First-principles data

Formula & Symmetry & System & Functional & Remark & Result & measured \\
\hline
In$_{4}$GeTe$_{7}$ & P$\bar{3}$m1, trigonal & - & r2SCAN meta-GGA & - & electronic density of states near the Fermi level (within about 0.4 eV) 0.324 states/eV per atom & - \\
ZrRuGe$_{2}$Si$_{2}$ & C2, monoclinic & -3% [010] uniaxial strain & GGA-PBEsol & - & average volume per atom 15 Å^3/atom & - \\
W₃ReS₈ & Pmm2 & uniaxial strain ∥ [001]: -2.4% & GFN1-xTB (tight binding) & doubtful: it relaxed to a cell whose proportions differ from the given one's by over 8% & average volume per atom 17 Å^3/atom & - \\
CoO2 & - & sheet, +3.2% uniaxial strain in its plane, at right angles to a shortest lattice vector, other dimensions held & DFT-LDA & - & electron work function 7.9 eV & - \\
rock salt thallium monobromide & - & - & GGA-PBE & - & polycrystalline Poisson's ratio ν (Hill average) 0.328; longitudinal acoustic velocity (polycrystalline average) 2.033 km s⁻¹; transverse elastic wave velocity in the polycrystal 1.029 km s⁻¹; Θ$_{D}$ (elastic) 101.7 K & TlBr (CsCl type, Pm-3m): longitudinal speed of sound = 2.133 km/s (single crystal, 293 K, Hill average of single-crystal constants, ultrasonic pulse), transverse speed of sound = 1.096 km/s (single crystal, 298 K, Hill average of single-crystal constants, ultrasonic pulse); TlBr (Pm-3m): Poisson's ratio = 0.32, Debye temperature = 115 K (from elastic constants) \\
ordered In$_{0.6}$Al$_{0.4}$As & Cm, monoclinic & - & GGA-PBE & - & heat of formation -0.3 eV atom⁻¹ & - \\
Ti$_{4}$WC$_{5}$ & R$\bar{3}$m, rhombohedral & +2% strain along the [0001] axis, no transverse cell relaxation & GGA-PBE & - & computed band gap E$_{g}$ 0.0 eV & - \\
GaAl2Sb3 & P3m1 & - & PBE+D3(BJ) & - & second-order elastic constant C$_{33}$ 105.6 GPa; second-order elastic constant C$_{44}$ 27.34 GPa & - \\
Sb$_{2}$Se$_{2}$Te & - & 2D form & GGA-PBEsol & doubtful & electron affinity 4.3 eV & - \\
carbon & Fd$\bar{3}$m, cubic & +1.5% [001] uniaxial strain & GGA-PBE & - & volumetric mass density 3.455 g/cc; ⟨d$_{NN}$⟩ 1.554 Å; minimum first-shell coordination distance d$_{min}$ of C 1.554 Å; longest C bond length in the first coordination shell 1.554 Å; mean transverse normal strain -0.147 % & unstrained C (cubic, Fd-3m): density = 3.51 g/cm³ \\
molybdenum mononitride & P$\bar{6}$2m, hexagonal & - & SCAN & - & average volume per atom 11 Å^3/atom & MoN (P63mc): volume = 10.01 Å³/atom (diffraction) \\
Sr$_{3}$Ti$_{2}$SnO$_{9}$ & P4/mmm, tetragonal & - & r2SCAN meta-GGA & doubtful & harmonic mean of the directional hole effective masses 1.191 mₑ & - \\
CdSnNSb & P3m1, trigonal & - & PET-OMat-S (machine-learned potential) & - & average volume per atom 26 Å^3/atom & - \\
Nb$_{3}$N$_{5}$ & Cmcm, orthorhombic & +3.6% [100] uniaxial strain & GGA-PBE & - & longest N bond length in the first coordination shell 2.296 Å; mean transverse normal strain -1.242 % & - \\
PdNiZn$_{2}$ & P4/mmm, tetragonal & -0.8% [110] uniaxial strain & GGA-PBE & - & lattice parameter a 3.014 Å; c 5.844 Å; volumetric mass density 9.253 g/cc; ⟨d$_{NN}$⟩ 2.552 Å; minimum first-shell coordination distance d$_{min}$ of Pd 2.644 Å; longest Pd bond length in the first coordination shell 3.014 Å & - \\
SbAlPAs & Pmm2, orthorhombic & - & GGA-PBE & - & electronic density of states near the Fermi level (within about 0.2 eV) 0.264 states/eV per atom; mean Fermi speed 5.621 10⁵ m/s & - \\